DFT results

| Crystal | Symmetry | System | Method | Remark | Result | experiment |
|---|---|---|---|---|---|---|
| TcBaN₃ | Cmcm | - | r2SCAN meta-GGA | - | density 5.672 g/cm^3; average distance from each atom to its closest neighbor 1.820 Å; lattice constant a 4.261 Å; b-axis length 13.10 Å; c 5.817 Å; ⟨dNN⟩ (Tc site, 4-fold coordination) 1.899 Å | - |
| Bi2O2Se | I4/mmm | +1.5% biaxial strain in the (110) plane | GGA-PBEsol | - | strain energy per atom 3.867 meV atom⁻¹; mean biaxial stress (tension positive) 2.395 GPa | - |
| Ti2AlSb3 | P-4m2 | - | GGA-PBEsol | - | ρ0λ within the basal plane 14.82 10⁻¹⁶ Ω m²; ρλ along the c-axis 88.88 10⁻¹⁶ Ω m²; νH 0.203; polycrystalline longitudinal elastic wave velocity vl 5.433 km s⁻¹; transverse acoustic velocity vT in polycrystalline form 3.315 km s⁻¹; Debye temperature (elastic) 402.8 K | - |
| HfTiN2S | I4mm | - | GGA-PBEsol | doubtful: two programs disagree under PBEsol | mean high-frequency relative permittivity 9.770; long-wavelength index of refraction (isotropic average) 3.126 | - |
| BiKS₂ | P-3m1 | - | BEEF-vdW | - | average volume per atom 28.7 Å^3/atom | BiKS2 (R-3m): volume 27.18 Å³/atom (293 K, diffraction) |
| ZrSi2-type HfSi₂ | - | (010) biaxial strain, ε = +1% | r2SCAN+rVV10+SOC | - | density of electronic states g(E) within roughly 0.2 eV on either side of the Fermi level 0.226 states/eV per atom; strain energy per atom 3.069 meV atom⁻¹; mean biaxial stress (tension positive) 3.097 GPa | - |
| L12 FePd3 | Pm-3m | +1.5% biaxial strain in the (110) plane | DFT-LDA | - | net spin moment 1.05 μB per atom | unstrained FePd3 (Cu3Au type, Pm-3m): saturation moment per atom 1.09 μB (0 K, ordered state) |
| In₂Cu₂Co | P3m1 | - | HSE06 hybrid DFT | doubtful | average volume per atom 17.1 Å^3/atom | - |
| Na6AsPS8 | Pm | - | r2SCAN+D3(BJ)-ATM | doubtful: it includes the strain energy of another functional's geometry | ΔHf -0.99 eV per atom | - |
| NaRb₂P | P6₃/mmc | - | PET-OMAD-S (machine-learned potential) | - | average volume per atom 33.1 Å^3/atom | - |
| Ti5VC6 | P-3m1 | - | r2SCAN meta-GGA | - | density 5.062 g/cm^3; average distance from each atom to its closest neighbor 2.140 Å; lattice constant a 3.037 Å; c 14.88 Å; ⟨dNN⟩ (Ti site, 6-fold coordination) 2.156 Å | - |
| Cu₂RhIr | P4mm | - | GGA-PBEsol | - | bulk elastic modulus 232 GPa | - |
| ordered NaSn₀.₅Ge₀.₅I₃ | R3 | - | GGA-PBEsol | - | average volume per atom 37.2 Å^3/atom | - |
| ordered Ag₂CdSiSe₀.₅S₃.₅ | Pm | - | MS-PBEl | doubtful: it includes the strain energy of another functional's geometry | formation energy referenced to the Pmn21 phases of Ag₂CdSiS₄ and Ag₂CdSiSe₄ 3.613 meV atom⁻¹ | - |
| ordered In₀.₅Al₀.₅Cl₃ | C2 | (001) biaxial strain, ε = +1% | rVV10 | - | softest optical mode frequency at q = 0 (negative if unstable) 75.66 1/cm | - |
| LiNa₂AsSe₄ | I-4 | - | GGA-PBEsol | doubtful: the cell is unstable against strain in DFT | elastic stiffness c11 38.73 GPa; elastic stiffness c12 21.48 GPa; elastic stiffness c13 18.39 GPa; elastic stiffness c33 25.08 GPa; elastic stiffness c44 10.00 GPa | - |